- AlNbO<sub>4</sub> (P-42<sub>1</sub>m, #113): BLYP (remark: doubtful: it includes the strain energy of another functional's geometry) heat of formation -2.87 eV atom⁻¹
- YCI, sheet, +4.5% uniaxial strain in its plane, at right angles to a shortest lattice vector: r²SCAN electron work function 4.51 eV
- ordered Hf<sub>0.25</sub>Zr<sub>0.5</sub>Ti<sub>0.25</sub>Se<sub>2</sub> (P2/m, #10), (100) plane strained biaxially by -0.5%: GFN1-xTB (tight binding) D(E) averaged from about 0.4 eV below to about 0.4 eV above E<sub>F</sub> 0.765 states/eV per atom
- MnFePd<sub>3</sub>Ni<sub>3</sub> (Pmm2, #25), +2.4% strain along the [001] axis, no transverse cell relaxation: GGA-PBEsol net magnetic moment μ 1.20 μ_B/atom
- γ-MoC (P-6m2, #187): GGA-PBE D(E) averaged from about 0.2 eV below to about 0.2 eV above E<sub>F</sub> 0.218 states/eV per atom, mean Fermi velocity ⟨v<sub>F</sub>⟩ 5.476 10⁵ m/s
- ZrNiSi<sub>2</sub> (Pmc2<sub>1</sub>, #26), (100) plane strained biaxially by +1.5%: r²SCAN D(E) averaged from about 0.2 eV below to about 0.2 eV above E<sub>F</sub> 0.536 states/eV per atom, E(ε) − E(0) 6.015 meV/atom, average in-plane stress (tensile positive) 4.298 GPa
- HfSiO<sub>4</sub> (F-43m, #216), at 1.5 GPa: GGA-PBEsol orientationally averaged electronic relative permittivity ε<sub>r</sub>,∞ 2.240 [measured: HfSiO4 (phase not stated) at ambient pressure: electronic permittivity 3.8]
- ordered Ge<sub>0.5</sub>Si<sub>4.5</sub>C (P3m1, #156): GGA-PBE a-axis lattice constant 3.648 Å, unit cell dimension c 18.32 Å, density 2.747 g/cc, mean NN distance 2.162 Å, minimum first-shell distance around Ge 2.331 Å, maximum first-shell Ge–neighbour separation r<sub>max</sub> 2.412 Å
- P3-NaCoO<sub>2</sub>: GGA-PBEsol structural energy difference relative to the R-3m form 33.62 meV/atom
- NiSb3 (Im-3), on the lattice of RhSb3: r²SCAN lowest zone-center optical phonon frequency (negative if imaginary) 66.72 cm-1
- Ti<sub>3</sub>Nb<sub>2</sub>N<sub>5</sub> (Immm, #71), (001) plane strained biaxially by +2%: PET-MAD-S 1.6 (machine-learned potential) mean atomic volume 10.2 Å3/atom
- ordered W<sub>0.5</sub>Mo<sub>0.5</sub>Se<sub>1.5</sub>Te<sub>0.5</sub> (P3m1, #156), (0001) plane strained biaxially by -0.8%: rev-vdW-DF2 a-axis lattice constant 3.334 Å, unit cell dimension c 13.35 Å, density 8.328 g/cc, mean NN distance 2.574 Å, minimum first-shell distance around W 2.544 Å, maximum first-shell W–neighbour separation r<sub>max</sub> 2.717 Å
- ZrSiO<sub>4</sub> (P-4m2, #115): GGA-PBEsol computed E<sub>gap</sub> 2.01 eV [measured: ZrSiO4 (phase not stated): band gap 6.5 eV (approximate)]
- AgAuPdSn (Pm): PET-OMat-S (machine-learned potential) heat of formation -0.22 eV atom⁻¹
- PdTe<sub>2</sub> (Pa-3, #205): GGA-PBE (remark: doubtful: the k-mesh, or the interpolation on it, may be too coarse) modulus of rigidity (Hill average) 25.14 GPa, Young's modulus E in the Hill approximation 67.86 GPa, elastic constant C<sub>11</sub> 109.0 GPa, elastic constant C<sub>12</sub> 58.33 GPa, elastic constant C<sub>44</sub> 25.02 GPa, Poisson's ratio (Hill) 0.350
- Sn<sub>3</sub>ZnO<sub>4</sub> (C2/m, #12): rev-vdW-DF2 directional harmonic mean hole mass ⟨1/m<sub>h</sub>*⟩⁻¹ 0.302 m_e
- GaAlO<sub>3</sub> (Cm, #8): GGA-PBEsol mean atomic volume 10.0 Å3/atom
- ScNbO<sub>4</sub> (P-4m2, #115): r²SCAN computed E<sub>g</sub>^dir 2.546 eV [measured: ScNbO4 (monoclinic wolframite-type, P2/c): band gap 4.8 eV (powder, UV-vis diffuse reflectance)]
- rock-salt NaBr (Fm-3m, #225), at 4.5 GPa: HSE06@PBE computed E<sub>gap</sub> 5.84 eV [measured: NaBr (NaCl structure, Fm-3m) at ambient pressure: band gap 7.5 eV]
- Cd<sub>2</sub>ZnS<sub>2</sub>Se (P3m1, #156): SevenNet-l3i5 (machine-learned potential) heat of formation -0.65 eV atom⁻¹
- LaMnZn2 (P4/mmm): GGA-PBEsol a-axis lattice constant 3.208 Å, unit cell dimension c 7.143 Å, density 7.334 g/cc, mean NN distance 2.765 Å
- Sn<sub>3</sub>Ge<sub>3</sub>P<sub>5</sub>N<sub>3</sub> (P-6, #174): RPBE (remark: doubtful: it includes the strain energy of another functional's geometry) heat of formation 0.50 eV atom⁻¹
- Rb<sub>4</sub>HCl<sub>3</sub> (P4/mmm, #123): PBE0@PBE computed E<sub>gap</sub> 5.03 eV
- L11 NiCu, (0001) plane strained biaxially by +2%: PET-OMat-S (machine-learned potential) mean atomic volume 11.5 Å3/atom
- ordered In<sub>0.25</sub>Ga<sub>0.75</sub>P<sub>0.25</sub>As<sub>0.75</sub> (Pmm2, #25), -1.5% uniaxial deformation along [010]: GGA-PBE a-axis lattice constant 4.105 Å, cell length b 8.074 Å, unit cell dimension c 5.843 Å, density 4.971 g/cc, mean NN distance 2.454 Å, minimum first-shell distance around In 2.562 Å
- MgAl2CGe (P3m1): WC (remark: doubtful: it includes the strain energy of another functional's geometry) heat of formation 0.15 eV atom⁻¹
- Pb2SnTiO6 (R3m): GGA-PBEsol heat of formation -1.91 eV atom⁻¹
- FeRhNi2 (Fm-3m): MACE-MPA-0 (machine-learned potential) lowest zone-center optical phonon frequency (negative if imaginary) 147.3 cm-1
- MnCl<sub>2</sub> (C2/m, #12), (001) plane strained biaxially by -1%: rev-vdW-DF2 (remark: doubtful) directional harmonic mean hole mass ⟨1/m<sub>h</sub>*⟩⁻¹ 2.026 m_e
- LuTaO<sub>4</sub> (P-4m2, #115), at 4.5 GPa: GGA-PBE CBM effective mass 0.65 m_e
- PbSnO2 (Cmc21): LDA mean atomic volume 17.0 Å3/atom
- CsLuHf2O6 (Pmm2): MACE-MPA-0 (machine-learned potential) (remark: without LO-TO splitting) highest optical phonon frequency at Γ 700 cm-1